DFT results

silicon carbide (P6₃/mmc), (11-20) facet, t_film = 7.1 Å / DFT (PBE) / calculated E_g: 0.00 eV; vs expt.: bulk SiC (α, P63mc): band gap 2.99 eV (300 K, indirect)
zinc metastannate (C2/m) / HSE06@PBE / calculated E_g: 2.36 eV; vs expt.: ZnSnO3 (phase not stated): band gap 3.5 eV (1e+20 carriers per cm³)
Ag2PdSn (Pmmn) / DFT (PBEsol) / calculated E_g: 0.00 eV
Cu₂Ti₃TeP₆O₂₄ (R3) / SCAN / calculated E_g: 0.68 eV
α-germanium selenide, freestanding sheet, thickness of 2 layers / GLLB-SC / calculated E_g: 1.76 eV; vs expt.: GeSe (Pnma): band gap 1.26 eV (nanostructure, 4 layers, diffuse reflectance)
Ba₂ZrPbO₆ (P4/mmm) / DFT (PBEsol) / calculated E_g: 0.56 eV
Al7InN4P4 (Cm) / hybrid DFT (HSE06) / calculated E_g: 1.13 eV
Hg₂ZnS₂Se (P3m1), (11-20) facet, t_film = 10.4 Å / r2SCAN+D3(BJ)-ATM / calculated E_g: 1.04 eV
ScAuGe (F-43m), (110) facet, t_film = 6.7 Å / hybrid DFT (HSE06) / calculated E_g: 0.00 eV
Ag6Cr2O8BrCl (P4mm) / r2SCAN+rVV10 / calculated E_g: 0.84 eV
ScInAlN₃ (P3m1) / rev-vdW-DF2 / calculated E_g: 1.69 eV
Li₂TaNbO₆ (R3) / HSE03 / calculated E_g: 4.72 eV
wurtzite zinc sulfide, (10-10) facet, t_film = 9.7 Å / hybrid DFT (HSE06) / calculated E_g: 3.65 eV; vs expt.: bulk ZnS (2H, P63mc): band gap 3.91 eV (2 K, gap at Gamma)
Be₃CdS₃Se (R3m), (11-20) facet, t_film = 3.6 Å / HSE03 / calculated E_g: 4.08 eV
magnesium metasilicate (C2/m), (001) facet, t_film = 22.1 Å / DFT (PBEsol) / calculated E_g: 2.80 eV; vs expt.: bulk MgSiO3 (enstatite, Pbca): band gap 8.8 eV (300 K, normal-incidence specular reflectance)
tetragonal bismuth oxychloride (P4/nmm), freestanding sheet, 1-layer-thick film / PBE+D4 / calculated E_g: 2.78 eV; vs expt.: bulk BiOCl (P4/nmm): band gap 3.4 eV (optical gap)
RuNiGeSi (Pm) / HSE03 (remark: doubtful: the step to a band edge, which was taken from another method's bands, may not hold here) / calculated E_g: 0.00 eV
Ge₂PBr (Pmn2₁), freestanding sheet, 1-layer-thick film / HSE06@PBE / calculated E_g: 1.72 eV
AuAg, (11-20)-oriented film, approx. thickness: 9 Å, orientation: {110} (parent cubic basis), substitution: Mg for outermost Ag / DFT (PBE) / calculated E_g: 0.00 eV
tin monoxide (Pmn2₁), freestanding sheet, thickness of 3 layers / HSE06@PBE / calculated E_g: 2.63 eV; vs expt.: SnO (P4/nmm): optical gap 4.2 eV (nanostructure, 1 layer, electron energy-loss onset)
In₂AlP₂As (P3m1), (11-20) facet, t_film = 8.3 Å / r2SCAN+D3(BJ) / calculated E_g: 1.70 eV
rhodium, (001) facet, t_film = 17.2 Å / WC / calculated E_g: 0.00 eV; vs expt.: bulk Rh (Fm-3m): band gap 0 eV (a metal, no gap)
tetragonal PbTiO3 (P4mm) / DFT (PBE) / calculated E_g: 1.69 eV
lithium, (110)-oriented film, thickness ~7 Å, Ag replacing the outermost Li atoms / DFT-LDA / calculated E_g: 0.00 eV
ordered Zr₀.₅Ti₀.₅Si₂ (F222), (110) facet, t_film = 8.6 Å / DFT (PBE) / calculated E_g: 0.00 eV
ordered Si₁.₅Sn₀.₅C (Cm) / RPBE / calculated E_g: 0.00 eV
PTaC2 (R3m), (11-20) surface, 6.1 Å film / r2SCAN+SOC / calculated E_g: 0.23 eV
gallium arsenide, (110) facet, t_film = 8.2 Å / HSE06@PBE / calculated E_g: 1.72 eV; vs expt.: bulk GaAs (F-43m): band gap 1.43 eV (bulk)
Ga₂NAs (P3m1), (11-20) facet, t_film = 7.1 Å / DFT (r2SCAN) / calculated E_g: 0.85 eV
C40 niobium disilicide / PW91 / calculated E_g: 0.00 eV; vs expt.: band gap 0 eV (a metal, no gap)
NbSe₄ (P4/mcc) / DFT (PBE) / calculated E_g: 0.00 eV
D019 Mg₀.₂₅Cd₀.₇₅ (P6₃/mmc), (0001) facet, t_film = 5.0 Å / DFT (PBEsol) / calculated E_g: 0.00 eV; vs expt.: bulk MgCd3 (DO_19, P63/mmc): band gap 0 eV (a metal, no gap)